compound	symmetry	case	theory	remark	result	observed
Sn3C2	I-4m2	-	DFT-HSE06	doubtful: it includes the strain energy of another functional's geometry	ΔH_f 1.07 eV/atom	-
TiAg2SSe2	#36	-	DFT-r2SCAN	-	calculated E_g 0.60 eV	-
PdK2S2	#36	-	DFT-PBEsol	without LO-TO splitting	ω_max(Γ) 327 1/cm	-
InGa6N2As5	#8	-	PET-OMat-S (machine-learned potential)	without LO-TO splitting	ω_max(Γ) 476 1/cm	-
CdCN2	R-3m	+2.4% shear strain between [11-20] and [0001]	DFT-HSE06	-	calculated minimum direct band gap 3.673 eV; total energy per atom referenced to zero strain 0.341 meV per atom; shearing stress (τ) 0.334 GPa	-
C6Al2Cl10N2S4	#2	uniaxial strain ε = -1% along [001]	DD-r²SCANH	-	calculated E_g 2.50 eV	-
GaSc2F9	#164	uniaxial strain ε = -1.2% along [0001]	DFT-PBEsol	-	volume per atom 15.2 Å³/atom	-
Co2MgO3	#65	-	PET-OMat-S (machine-learned potential)	-	min. optical phonon freq. at Γ (imag. as negative) -250.1 1/cm	-
Cd2Zn4Ru	#139	-	DFT-r2SCAN	-	a-axis length 5.489 angstrom; c-axis length 7.828 angstrom; crystallographic density D_x 8.272 g/cm^3; nearest-neighbor distance averaged over all atoms 2.744 angstrom	-
C14H8S2	P21/c	-	HLE17	doubtful	average electron effective mass 2.95 m0	-
Ga2In2PAs3	#216	-	DFT (LDA)	doubtful: it includes the strain energy of another functional's geometry	ΔH_f -0.24 eV/atom	-
BaSrBi2O6	Cm	-	MS1	-	volume per atom 16.4 Å³/atom	-
NiCo3Fe3	#107	(110)-plane biaxial strain: -2.4%	DFT-r2SCAN	-	calculated E_g 0.00 eV	-
RuCu3Ti2	#65	-	PBEsol+DMFT	-	largest local d moment surviving at long times in the paramagnet 0.239 μB; largest instantaneous d-shell moment m_inst 1.641 μB; quasiparticle mass enhancement 1/Z 1.183	-
sulfur (S)	#166	-	rVV10	-	volume per atom 23.0 Å³/atom	S (Fddd): volume 25.76 Å³/atom (298 K, diffraction)
Nb3TaGa4O16	#5	uniaxial strain ε = -3.6% along [001]	DFT-r2SCAN	-	volume per atom 10.4 Å³/atom	-
VCr5Sn2	P-4m2	-	DFT-r2SCAN	-	crystallographic density D_x 8.337 g/cm^3; nearest-neighbor distance averaged over all atoms 2.426 angstrom; a-axis length 4.787 angstrom; c-axis length 4.765 angstrom; average distance from the Cr site to its first coordination shell 2.761 angstrom	-
RhPt2AlGa	Cmmm	-1.2% biaxial strain in the (100) plane	MACE-MPA-0 (machine-learned potential)	-	volume per atom 14.8 Å³/atom	-
BeCdO2	I-42d	-	PET-OMat-S (machine-learned potential)	-	elastic constant C44 84.36 GPa; Voigt-Reuss-Hill Poisson ratio ν_VRH 0.316; polycrystalline longitudinal elastic wave velocity v_l 6.009 km s⁻¹; v_t (polycrystal) 3.115 km s⁻¹; θ_D from elastic constants 469.9 K	-
Ag2Mg3P2S	#123	-	DFT-r2SCAN	-	volume per atom 17.9 Å³/atom	-
MgHgS2	#160	-	vdW-DF	-	min. optical phonon freq. at Γ (imag. as negative) 47.54 1/cm	-
MnRb2CsO4	#82	-	DFT-HSE06	-	ΔH_f -1.51 eV/atom	-
CsAlS2	C2/c	-	DFT-HSE06	-	crystallographic density D_x 2.916 g/cm^3; nearest-neighbor distance averaged over all atoms 2.618 angstrom; a-axis length 7.639 angstrom; unit cell dimension b 12.45 angstrom; c-axis length 5.787 angstrom; conventional-cell β 112.0 °	-
Zr2Ti5C3N4	R3m	+2.4% biaxial strain in the (0001) plane, other dimensions held	TASK	-	density of states N(E) averaged over approximately E_F ± 0.4 eV 0.311 states/eV per atom	-
Hg3Be3SeTe5	#156	uniaxial strain ε = +2% along [0001]	MS-B86bl	-	total energy per atom referenced to zero strain 3.229 meV per atom; σ (uniaxial, tension positive) 1.851 GPa	-
PtFe2B2	#127	-	DFT-r2SCAN	doubtful	orbital moment m_orb of the most strongly magnetic element 0.040 μB	-
germanium disulfide (GeS2)	#137	+3% uniaxial deformation along [001], cell otherwise fixed	HSE06+D3	-	nearest-neighbor distance averaged over all atoms 2.230 angstrom; shortest S–neighbor distance in the first coordination shell 2.230 angstrom; longest S–X distance (X = first-shell neighbor) 2.230 angstrom	-
ZrHfSi2O8	#111	-	DFT-HSE06	-	calculated minimum direct band gap 4.324 eV; 50th-percentile optical transition energy 11.38 eV	-
Sr3BaS4	#123	-	AM05	-	hole effective mass (harmonic mean over directions) 0.514 m0; Voigt–Reuss–Hill shear modulus 31.39 GPa; aggregate Young's modulus Y (VRH) 77.89 GPa; elastic constant C11 89.47 GPa; elastic constant C12 43.45 GPa	-
Cu3CrLa2P4	#115	fixed La2CrIr3P4 cell	DFT-r2SCAN	-	nearest-neighbor distance averaged over all atoms 2.553 angstrom; average distance from the Cu site to its first coordination shell 2.418 angstrom	-
AlMn3Nb2	#65	-	PET-OMat-S (machine-learned potential)	without LO-TO splitting	ω_max(Γ) 346 1/cm	-
Ge4Si3	#160	-	GFN1-xTB (tight binding)	-	volume per atom 23.2 Å³/atom	-